Formula; Space group; Method; Formation energy [eV/atom]; expt.
Ni5Ga2Al; Cmmm; r2SCAN meta-GGA; -0.4; -
PdCrO4; Cmmm; r2SCAN meta-GGA; -1.3; -
K2MgNp3O12; C2/m; r2SCAN meta-GGA; -2.7; -
KNiFe(PO4)2; P2_1/c; r2SCAN+U; -2.2; -
Lu2RhIr; Fm-3m; r2SCAN meta-GGA; -1.0; -
Rb2PuSi3O9; P6_3/m; r2SCAN+U; -3.1; -
C12H34B12N4; P-1; r2SCAN+rVV10; -0.2; -
Pd6SnBi; P4/mmm; r2SCAN meta-GGA; -0.4; -
CaGeS2; P2_1/m; r2SCAN+rVV10; -1.3; -
LiTlNpF6; P-31c; r2SCAN meta-GGA; -3.3; -
GdZnAlGe2; P3m1; r2SCAN meta-GGA; -0.5; -
ZrMn2; R-3m; r2SCAN meta-GGA; -0.1; ZrMn2 (P63/mmc): formation enthalpy -74.1 kJ/mol (powder, high-temperature direct synthesis calorimetry)
CeCu4Al; Cmmm; r2SCAN meta-GGA; -0.3; -
Ba3CdRuO6; R-3c; r2SCAN meta-GGA; -2.2; -
ScNbRh2Bi2; Pmn21; r2SCAN meta-GGA; -0.6; -
Tl2MoO2F4; Ama2; r2SCAN meta-GGA; -2.3; -
Ti4IrPd3; P4/mmm; r2SCAN meta-GGA; -0.6; -
MgHfZn3; Cmcm; r2SCAN meta-GGA; -0.2; -
Ca2Rh5ZnSi2; P4/mbm; r2SCAN meta-GGA; -0.8; -
MgFe2SbO6; P1; r2SCAN+U; -1.9; -
Na5HgS3; C2/c; r2SCAN meta-GGA; -1.0; -
Sr(O2)Br2; C2/m; r2SCAN+rVV10; -1.4; -
Ca3CdSe4; P4/mmm; r2SCAN+rVV10; -1.9; -
Ca2ScRh4Sb3; P-4m2; r2SCAN meta-GGA; -0.9; -